Calculated properties

- Y$_2$RuTe (R$\bar{3}$m): HSE06 (remark: without LO-TO splitting) highest optical phonon frequency at Γ 194 cm^-1
- delafossite PdCoO$_2$, -0.75% uniaxial strain along [1-100]: r2SCAN (remark: without LO-TO splitting) highest optical phonon frequency at Γ 715 cm^-1 [measured: unstrained PdCoO2 (delafossite, R-3m): highest zone-centre phonon 730 cm⁻¹ (single crystal)]